crystal; symmetry; case; method; remark; result; expt.
tungsten hemicarbide (W2C); R-3m, rhombohedral; -; GAM; -; volume 12.1 Å^3/atom; -
NbV3Ni8; Immm; +0.5% biaxial strain in the (001) plane; CHGNet 0.3.0 (machine-learned potential); -; "strain energy Es 0.627 meV/atom; average in-plane normal stress (+ tensile, − compressive) 1.640 GPa"; -
MoVS2Se2; P3m1, trigonal; -; rVV10; -; E_f -0.80 eV atom⁻¹; -
NbPtIn; F-43m, cubic; -; PBEsol on HSE06 bands + spin-orbit coupling; -; "directionally averaged electron mobility at 300 K 794.3 cm²/(V s); directionally averaged hole mobility at 300 K 866.8 cm²/(V s)"; -
Ti6Ga2C; P-62m; -; r2SCAN; -; N(E) within ~0.2 eV of EF 0.597 states/eV per atom; -
InAl2NP2; I-4m2, tetragonal; -3% uniaxial strain along [001]; PBEsol; -; "strain energy Es 2.927 meV/atom; longitudinal stress in uniaxial tension (+) or compression (−) -1.700 GPa"; -
Ba2PdSe; R-3m, rhombohedral; -; MACE-MPA-0 (machine-learned potential); -; volume 36.4 Å^3/atom; -
Ga3P2Sb; I-4m2, tetragonal; -; HSE06; -; theoretical min. direct gap 1.285 eV; Ga3P2Sb (alloy, F-43m): band gap = 1.65 eV (film)
CrIr3; Pm-3m, cubic; -; AM05; -; "N(E) within ~0.2 eV of EF 0.710 states/eV per atom; average vF 5.792 10⁵ m/s; spin polarization P close to the Fermi level 38.89 %; maximum local spin moment 1.524 μB"; -
TaPt2Se2S3Te; Cm, monoclinic; -; rVV10; -; "N(E) within ~0.4 eV of EF 0.328 states/eV per atom; GH 24.55 GPa; E_Hill 61.89 GPa; frequency of the highest optical mode at Γ in the computed cell 358.7 1/cm; TaPt2Se5Te–TaPt2S5Te mixing energy (Cm endmembers as reference) -31.20 meV/atom; Poisson's ratio (Voigt–Reuss–Hill average) 0.260"; -
Ti2Co; I4/mmm, tetragonal; -; r2SCAN; without LO-TO splitting; ω_max(Γ) 342 1/cm; -
LN-type zinc metatitanate; -; -1.6% uniaxial strain along [1-100]; PBEsol; -; volume 10.1 Å^3/atom; -
NiW3B4; Cm, monoclinic; +3.6% shear strain between [100] and [010]; r2SCAN; -; lowest ω_opt(Γ) (< 0 if imaginary) 97.56 1/cm; -
SrAu4Sb; F-43m, cubic; -; PBEsol; -; "a-axis lattice constant 7.954 angstrom; theoretical density 13.16 g cm⁻³; nearest-neighbor distance averaged over all atoms 2.972 angstrom"; -
LaGd2Al3Te6; P1; -; MACE-MPA-0 (machine-learned potential); -; "GH 27.65 GPa; E_Hill 69.10 GPa; frequency of the highest optical mode at Γ in the computed cell 244.1 1/cm; LaAlTe2–GdAlTe2 mixing energy (Pm endmembers as reference) 4.156 meV/atom; Poisson's ratio (Voigt–Reuss–Hill average) 0.250; polycrystalline longitudinal elastic wave velocity vl 3.608 km/s"; -
Cs5H3F2; C2/m, monoclinic; +1.2% biaxial strain in the (001) plane; LDA; -; theoretical min. direct gap 2.534 eV; -